## WMo3S8 (P-6m2), -2.4% biaxial strain in the (0001) plane
rVV10 results
a: 3.137 Å
unit-cell edge length c: 25.16 Å
mass density: 5.638 g/cm3
nearest-neighbor distance averaged over all atoms: 2.420 Å
shortest center-to-vertex distance in the S coordination polyhedron: 2.419 Å
longest S–X distance (X = first-shell neighbor): 2.425 Å

## anatase TiO2 (I41/amd), -3% biaxial strain in the (100) plane
PBEsol results
electron effective mass m*: 0.54 m_0
observed: unstrained TiO2 (anatase, I41/amd): electron mass = 1 m_e (approximate)

## Ti2Si3C5 (R3m, #160), at the lattice parameters of Nb2Si3C5
SCAN results
calculated lowest direct bandgap: 1.623 eV

## LiBiO3 (lithium bismuthate) (R-3c, #167)
PBE results
remark: doubtful
directionally averaged hole effective mass (harmonic mean): 3.061 m_0

## CoNi (Fd-3m)
MEAM (force field) results
energy relative to the R-3m ordering: 0.151 meV per atom

## Mg2NiAlO5 (Ima2)
r²SCAN results
magnetic moment per atom: 0.1 μB/atom

## hcp aluminum
PBE results
volume: 17 Å3/atom
observed: Al (Fm-3m): volume = 16.41 Å³/atom (diffraction)

## CuPt-ordered GaAlAs2, uniaxially strained by +3% along [0001], zero transverse strain
PBE results
remark: without LO-TO splitting
highest phonon wavenumber at q = 0 (without LO–TO splitting): 335 1/cm

## SnSrRu2O6 (Imm2, #44)
SevenNet-0 (machine-learned potential) results
remark: without LO-TO splitting
highest phonon wavenumber at q = 0 (without LO–TO splitting): 565 1/cm

## NaBiZrTiO6 (Cm, #8)
PBE results
formation enthalpy: -2.5 eV atom⁻¹

## WMoS2Te2 (P-6m2, #187)
PBE+D3(BJ) results
formation enthalpy: -0.5 eV atom⁻¹

## BiVAs2Cl2 (Pm, #6)
optB88-vdW+U results
density of states N(E) averaged over approximately EF ± 0.2 eV: 0.274 states/eV per atom
spin polarisation of the electronic states near the Fermi level: -12.99 %
max. atomic spin moment ms: 2.478 Bohr magnetons

## CsAuTe (Pmma, #51), under biaxial strain of -3.6% in the (001) plane
GW (G0W0@LDA) results
calculated lowest direct bandgap: 1.779 eV

## cubic rubidium hexabromostannate
r²SCAN results
volume: 35 Å3/atom

## YReOs2Si2 (Cmmm, #65), 6 GPa
PBE results
volume: 16 Å3/atom

## PdNi6In5 (Imm2, #44), under biaxial strain of +2% in the (001) plane
PBEsol results
longest Ni–X distance (X = first-shell neighbor): 2.759 Å
out-of-plane strain normal to (001): -1.782 %